First-principles data

compound & symmetry & system & experiment & method & volume [Å³ per atom] \\
\hline
NiZrF6 & Fm-3m & - & - & PBE & 16.5 \\
Co$_{2}$AgAl$_{2}$ & No. 139 & - & - & PBE & 13.6 \\
GdYAl$_{4}$ & No. 216 & - & - & PBE & 20.5 \\
α-quartz SiO$_{2}$ & - & ε_[0001] = -3.6%, uniaxial & unstrained SiO2 (P3121): volume = 12.62 Å³/atom (diffraction) & BKS (force field) & 12.5 \\
RuCu$_{3}$ & No. 225 & - & - & PET-OMat-S (machine-learned potential) & 12.5 \\
Ag$_{3}$Ga$_{3}$Sn$_{2}$ & No. 25 & - & - & PET-OMAD-S (machine-learned potential) & 19.5 \\
vacancy-ordered double perovskite Rb2SnBr6 & Fm-3m & - & - & PBE & 37.3 \\
BaMnSb$_{2}$ & No. 139 & ε_[110] = +1.5%, uniaxial & unstrained BaMnSb2 (I4/mmm): volume = 31.22 Å³/atom (diffraction) & PBE & 31.0 \\
Fe$_{3}$Co$_{2}$Mn & No. 164 & +1% isotropic strain within the (10-10) plane & - & PET-OMat-S (machine-learned potential) & 11.3 \\
LaScGa$_{2}$O$_{6}$ & No. 123 & - & - & PBEsol & 11.2 \\
LiMg$_{2}$Ga & No. 225 & - & volume = 17.72 Å³/atom (diffraction) & PBE+D3(BJ) & 17.4 \\
La2FeScO6 & R-3 & - & - & PET-OMat-S (machine-learned potential) & 12.8 \\